Calculated properties

rhombohedral BaTiO₃ [R3m], +0.8% [0001] uniaxial strain; DFT (PBEsol); calculated Eg (direct) 2.717 eV [observed: unstrained BaTiO3 (tetragonal, P4mm): smallest direct gap 3.13 eV (single crystal, 298 K, from k^2 extrapolation, optical absorption edge)]
Ba1 O6 Pb1 Sn2 [P4/mmm], (001)-plane biaxial strain: +1.6%; HSE06@PBE; calculated Eg (direct) 2.819 eV
MgCdZnO3 [P3m1], -2% biaxial strain in the (11-20) plane; HSE06@PBE; calculated Eg (direct) 2.815 eV
Ca2 F12 Ta1 Y1 [C222]; PBE0@PBE; calculated Eg (direct) 7.889 eV
cubic ZrO₂; HSE06@PBE; calculated Eg (direct) 5.705 eV [observed: ZrO2 (monoclinic, P21/c): smallest direct gap 5.3 eV (electron energy loss spectroscopy)]
Cu1 I2 Na1 [R3̄m]; DFT-LDA; calculated Eg (direct) 1.467 eV
Hf1 O4 W1 [P2₁]; DFT (PBEsol) (remark: doubtful: the gap is so narrow that the bands may be crossed or inverted); calculated Eg (direct) 0.279 eV
BiSbTe3 [P3m1], at 2 GPa; r2SCAN+D3(BJ); calculated Eg (direct) 0.279 eV
cubic CaHfO₃, at p = 4 GPa; HSE06@PBE; calculated Eg (direct) 5.806 eV
Ga1 In1 S1 Se1 [P6̄m2]; HSE06@PBE; calculated Eg (direct) 1.290 eV
Ge1 O2 Pb1 [P4/nmm]; HSEsol; calculated Eg (direct) 2.368 eV
Al1 La1 O6 Sc2 [R3]; HSE06 hybrid DFT; calculated Eg (direct) 5.924 eV